Crystal; Space group; Theory; Remark; Result; experiment
Cd3AsI3; Amm2; r2SCAN+rVV10; -; calculated VBM–CBM gap 1.29 eV; -
LaNiCm2O6; P-1; r²SCAN; -; "density ρ 9.33 g/cm^3; decomposition energy ΔE_d (compound minus competing phases) 56 meV/atom; E_coh 6.26 eV atom⁻¹"; -
Ni5F12; P2/m; r2SCAN+U; -; calculated E_g^dir 1.33 eV; -
SrYCoMnO6; P-1; r2SCAN+U; -; magnetic moment 0.70 Bohr magnetons per atom; -
Cs4Cr6S7; P-6m2; r2SCAN+rVV10; -; magnetic moment 0.00 Bohr magnetons per atom; -
NaCoGeO4; P2/c; r²SCAN; -; "modulus of rigidity 55 GPa; modulus of elasticity 140 GPa"; -
K2BaMnV2O8; P-3m1; r2SCAN+U; -; "density ρ 4.00 g/cm^3; decomposition energy ΔE_d (compound minus competing phases) -38 meV/atom"; -
SrLa3Co3C3; Pmmm; r²SCAN; -; magnetic moment 0.00 Bohr magnetons per atom; -
LiYTe2; Fd-3m; an optimally tuned hybrid (PBE-based); -; "tuned short-range Fock exchange fraction α 38.0 %; spread of the Wannier function used for tuning 3.22 Å²"; -
PdRhS2I2; C2/m; r2SCAN+rVV10; -; "density ρ 5.93 g/cm^3; decomposition energy ΔE_d (compound minus competing phases) 48 meV/atom; E_coh 3.60 eV atom⁻¹"; -
NaOsO3; P2_1/m; PBEsol; the magnetic order is undecided; "maximum atomic magnetic moment μ_max 0.17 μB; μ_0M 0.00 T; unsigned degree of spin polarisation at E_F 0.0 %; energetic preference for ferromagnetism over the lowest-lying alternative ordering 0.0 meV per magnetic atom"; NaOsO3 (Pnma): ordered moment 1 μB (for Os, by neutrons and x-rays)
K2Tl3Mo2I11; C2/m; r2SCAN+rVV10; -; calculated E_g^dir 1.41 eV; -
SmOBr; P4/nmm; optB86b-vdW; 4f levels left out; calculated VBM–CBM gap 4.34 eV; -
BaHfCl6; F-43m; HSE06; -; calculated VBM–CBM gap 5.05 eV; -
CrB-type ZrNi; -; r²SCAN; -; volume 16.5 Å3/atom; volume 16.65 Å³/atom (diffraction)
RbLi2YF6; P4/mmm; r²SCAN; -; E_form -3.55 eV atom⁻¹; -
AgYTe2; P3m1; r²SCAN; -; E_form -1.08 eV atom⁻¹; -
TaW2C2; Cmcm; r²SCAN; -; magnetic moment 0.00 Bohr magnetons per atom; -
strontium lutetium oxide (SrLu2O4); Fd-3m; r2SCANh; -; "calculated E_g^dir 4.88 eV; density ρ 7.53 g/cm^3; decomposition energy ΔE_d (compound minus competing phases) 39 meV/atom"; -
SrMnPF; P4/nmm; r²SCAN; -; E_form -2.26 eV atom⁻¹; -
CrSbF8; C2/m; r2SCAN+U; -; volume 15.4 Å3/atom; -
tetragonal BaCu2S2; -; HSE06; -; calculated VBM–CBM gap 1.49 eV; BaCu2S2 (phase not stated): band gap 2.3 eV
LaBiO2Te; I4mm; HSE06; -; calculated E_g^dir 1.87 eV; -
NbIrB; Pnma; PBE; -; volume 12.7 Å3/atom; -
Mg2VO3; C2/m; r2SCAN+U; -; E_form -2.74 eV atom⁻¹; -
delafossite CuInO2; R-3m; HSE06; -; calculated VBM–CBM gap 1.69 eV; -
TaFeB4; Cmmm; r²SCAN; -; calculated VBM–CBM gap 0.00 eV; -
antifluorite beryllium carbide; -; HSE06+D3; -; calculated VBM–CBM gap 1.94 eV; -
Mn3Co3B2; Amm2; r²SCAN; -; E_form -0.25 eV atom⁻¹; -
iridium diboride (IrB2); Fm-3m; r²SCAN; -; volume 10.6 Å3/atom; -
Ca5Mg12Al12; I-43m; r²SCAN; -; "density ρ 2.20 g/cm^3; decomposition energy ΔE_d (compound minus competing phases) 33 meV/atom; E_coh 2.71 eV atom⁻¹; DOS at the Fermi level 0.40 per eV per atom"; -
Au2MnGa; I4/mmm; r²SCAN; -; "modulus of rigidity 23 GPa; modulus of elasticity 66 GPa"; -